DFT-r2SCAN gives alpha-cristobalite SiO2 (P41212) a formation energy of -3.02 eV/atom. When it is measured, the formation enthalpy is -909.5 kJ/mol (α-cristobalite, 298 K).

DFT-HSE06 predicts that Ba9 Cd4 Sb8 Te1 (Imm2, #44) has a calculated lowest direct bandgap of 1.08 eV.

DFT-r2SCAN predicts that C4 O1 Sc1 Ti4 (P4/nmm, #129) has a mass per unit volume of 4.78 g/cm^3, an energy above the lowest-energy combination of other phases of 14 meV/atom, a cohesive energy of 7.06 eV/atom and a N(EF) of 0.24 per eV per atom.

r²SCAN+U predicts that F1 O3 V2 (Cmcm, #63) has a modulus of rigidity of 74 GPa and a Young modulus of 190 GPa.

DFT (LDA) predicts that Os3 Sc2 W1(0001) (P6₃/mmc, #194) has a surface energy of 2.80 J/m^2.

ensemble Monte Carlo (on r²SCAN's valleys corrected by HSE06) predicts that Cs1 In1 P1 (C2/m, #12) (bands: hse06, direction: fastest, kelvin: 300, field: 100, length: 50) has a peak electron drift velocity of 1.05 10⁷ cm/s, a field required for 90% of maximum electron velocity of 61 kV/cm, a relative decrease in electron velocity between the peak-velocity field and twice that field of 19 %, an electron drift velocity at 100 kV/cm of 1.03 10⁷ cm/s, an average energy per electron in an electric field of 100 kV/cm of 0.254 eV and a transient electron drift velocity averaged over the initial 50 nm at 100 kV/cm of 1.33 10⁷ cm/s.

DFT-r2SCAN gives Cr1 F6 Li1 Tl2 (Fm3̄m, #225) (remark: the magnetic order is undecided) a net spin moment of 0.30 Bohr magnetons per atom.

r²SCAN's bands fitted to HSE06's (with spin-orbit coupling) gives Hf1 Ru2 Si1 (Fm3̄m, #225) (temperature: 600, bands: hse06, carriers: holes, doping: 19) an E_CBM − E_VBM of the bands used (HSE06+SOC) of 0.80 eV.

DFT-HSE06 predicts that Mg1 O2 Pt1 (C2/m, #12) has a volume of 11.0 Å3/atom.

r²SCAN+U predicts that Co1 K3 O4 (Fmm2, #42) has a largest atom-resolved magnetic moment of 2.38 μB, a volume magnetization μ0M of 0.00 T and a lowest energy among non-FM spin configurations, referenced to FM of -1 meV per magnetic atom.

r²SCAN+rVV10 predicts that Ge2 Sc2 Se5 (P3̄m1, #164) has a formation energy of -1.11 eV/atom.

DFT-r2SCAN gives rock salt ZnO (Fm3̄m, #225) a r2SCAN-BTE phonon thermal conductivity at 300 K, maximised over all directions of 10.27 W/mK.

r²SCAN+rVV10 predicts that Br1 Ca1 Cl4 Na1 Sn1 (Cm, #8) has a net spin moment of 0.00 Bohr magnetons per atom.

strained cells' levels (r²SCAN, without spin-orbit coupling) predicts that Ag1 Sc1 Te2 (R3m, #160) (temperature: 900, bands: hse06, carriers: electrons, doping: 19) has an electron deformation potential of 1.5 eV.

r²SCAN+rVV10 gives KAlSnSb2 (P3m1) a mass per unit volume of 4.24 g/cm^3, an energy above the lowest-energy combination of other phases of 34 meV/atom and a cohesive energy of 3.06 eV/atom.

AMSET without the carriers' screening of phonons (r²SCAN's bands fitted to HSE06's, with spin-orbit coupling) gives BaZrN2 (P4/nmm) (temperature: 300, bands: hse06, carriers: electrons, doping: 19) an AMSET-calculated electron mobility μe at 300 K of 57 cm²/(V s), an AMSET electron mobility along the second-best axis at 300 K of 86 cm²/(V s), a ratio of POP to total scattering rate for electrons in the pristine crystal at T = 300 K of 82 %, a polar optical phonon scattering rate of electrons in the pure crystal at 300 K of 75.6 per ps, a μn from AMSET at 300 K and 10¹⁹ electrons/cm³ of 44 cm²/(V s) and an electrical conductivity at an electron concentration of 10¹⁹ cm⁻³ and 300 K (AMSET) of 70 S/cm.

Boltzmann equation in r²SCAN gives Mg1 O1 (P6₃/mmc, #194) (temperature: 300) an average lattice thermal conductivity at 300 K (r2SCAN) of 25.2 W/mK, a worst-direction phonon thermal conductivity kph at 300 K (Boltzmann transport, r2SCAN) of 20.05 W/mK, a highest-to-lowest directional ratio of lattice thermal conductivity κl at 300 K obtained by solving the BTE with r2SCAN force constants of 1.38, an average relative linewidth ⟨Γ/ω⟩ at 300 K from the r2SCAN phonon Boltzmann equation of 0.80 % and a wave-like tunneling fraction of the lattice thermal conductivity at 300 K from the Boltzmann transport equation with r2SCAN of 4.45 %. Experimentally, Mg1 O1 (Fm-3m) has a thermal conductivity of 36 W/(m K) (approximate value).

HSE06, without spin-orbit coupling predicts that wurtzite ZnS (P63mc) (wavelength: 355, thickness: 2000, diameter: 50, bias: 3, gap: HSE06, bands: semilocal) has a calculated photodiode Eg of 3.53 eV.

DFT-r2SCAN gives SnC2 (Pa-3) a mass per unit volume of 6.00 g/cm^3, a cohesive energy of 5.10 eV/atom and a N(EF) of 0.243 per eV per atom.

AMSET without the carriers' screening of phonons (r²SCAN's bands fitted to HSE06's, with spin-orbit coupling) gives CuAu2VTe4 (P-42m) (temperature: 600, bands: hse06, carriers: holes, doping: 19) an AMSET-predicted Seebeck coefficient α at nh = 10¹⁹ cm⁻³ and T = 600 K of 316 uV/K, an AMSET power factor S²σ at optimal hole doping at 600 K of 21.7 μW/(cm K²), a p-type PF_max (AMSET, best axis, 600 K) of 31.4 μW/(cm K²), a best-to-worst-axis S²σ ratio at 600 K from AMSET, at the hole concentration that maximises the best-axis S²σ of 13.2 and a peak p-type ZT at 600 K with an assumed lattice thermal conductivity of 0.76.

phonons alone in r²SCAN, at 300 K gives Sc2ZrAs2Se (Immm) (spin-orbit: if heavy) a phonon-limited electrical resistivity at 300 K of 27.24 micro-ohm cm and a r2SCAN electron mean free path at 300 K, including any spin-orbit correction of 5.5 nm.

r²SCAN+rVV10 predicts that Mo2 O8 Zr1 (C2/m, #12) has a mass per unit volume of 4.35 g/cm^3, an energy above the lowest-energy combination of other phases of 26 meV/atom and a cohesive energy of 6.25 eV/atom. When Mo2 O8 Zr1 (phase not stated) is measured, the density is 3.9 g/cm³.

DFT-HSE06 predicts that Al2 O5 Pb1 (Cmcm, #63) has a net spin moment of 0.00 Bohr magnetons per atom.

HSE06, on the structure from r²SCAN+U predicts that Mn1 O3 Sr1 (Pm3̄m, #221) has an electronic contribution to the dielectric constant of 7.28. Measurements on it find an electronic permittivity of 7.6 (cubic perovskite, ceramic, 300 K, infrared reflectivity above the phonon frequencies).